Computed values

Calculations on orthorhombic cadmium zinc oxide (CdZn₃O₄) [Amm2] (biaxial ε∥ = +3%, (001) plane) with PBE yield a calculated direct gap Eg,dir of 0.195 eV. Experimentally, CdZn3O4 (alloy, P63mc) has a band gap of 2.46 eV (film, near-band-edge luminescence). With GW (G0W0 from PBE), we obtain for orthorhombic lithium silver chloride (Li₂AgCl₃) [Immm] (biaxial ε∥ = +2.4%, (100) plane) a calculated direct gap Eg,dir of 5.446 eV. With WC, we obtain for monoclinic AlGa₃PSb₃ [Cm] (remark: doubtful: the gap is so narrow that the bands may be crossed or inverted) a calculated direct gap Eg,dir of 0.069 eV. With PBEsol+D3(BJ), we obtain for tetragonal sodium bismuth telluride (NaBiTe₂) [I4₁/amd] a calculated direct gap Eg,dir of 0.444 eV. With PBE+D3(BJ), we obtain for trigonal Bi₂TeSe [P3m1] (uniaxial strain ∥ [112̄0]: +0.5%) (remark: doubtful: the gap is so narrow that the bands may be crossed or inverted) a calculated direct gap Eg,dir of 0.096 eV. With PBEsol, we obtain for monoclinic zinc tantalum oxide (ZnTa₂O₆) [C2/m] (under 10 GPa) a calculated direct gap Eg,dir of 3.598 eV. In experiments on ZnTa2O6 (Pbcn) at ambient pressure, the band gap is 4.36 eV. With PBE0@PBE, we obtain for cubic magnesium cadmium sulfide (Mg₃CdS₄) [P4̄3m] (biaxial ε∥ = -4.5%, (111) plane) a calculated direct gap Eg,dir of 4.345 eV. Calculations on a nanosheet of zirconium tin sulfide (ZrSnS₄) with HSE06 yield a calculated direct gap Eg,dir of 1.864 eV. With PBE, we obtain for Pb3S2Se [P-3m1] (+0.8% biaxial strain in the (0001) plane) (remark: doubtful: the gap is so narrow that the bands may be crossed or inverted) a calculated direct gap Eg,dir of 0.198 eV. With GW (G0W0 from PBE), we obtain for alpha-B (biaxial ε∥ = -1.6%, (101̄0) plane) a calculated direct gap Eg,dir of 2.234 eV. When B (amorphous) is measured, the smallest direct gap is 1.38 eV (film, from spectral dependence of imaginary permittivity, optical constants). Calculations on orthorhombic Ge₂Si [Imma] ([001]–[100] shear strain: +0.75%) with rev-vdW-DF2 yield a calculated direct gap Eg,dir of 0.423 eV. With HSE06, we obtain for a nanosheet of tin oxide (SnO) (under an in-plane biaxial strain of +1%) a calculated direct gap Eg,dir of 3.837 eV. Calculations on tetragonal calcium indium tantalum oxide (Ca₂InTaO₆) [P4/mmm] with HSE06@PBE yield a calculated direct gap Eg,dir of 4.634 eV. Calculations on tetragonal CaK₂H₂Br₂ [P4/mmm] with HSE06@PBE yield a calculated direct gap Eg,dir of 4.856 eV. Calculations on wurtzite BP [P63mc] with HSE06@PBE yield a calculated direct gap Eg,dir of 3.598 eV. Experiment gives BP (F-43m) a smallest direct gap of 4.25 eV (film, photo- and electroreflectance). With HSE06@PBE, we obtain for trigonal cadmium zinc selenide (CdZnSe₂) [P3m1] a calculated direct gap Eg,dir of 1.660 eV. In experiments on CdZnSe2 (alloy, F-43m), the band gap is 2.1 eV (experimental value quoted from Adachi's 2009 compilation).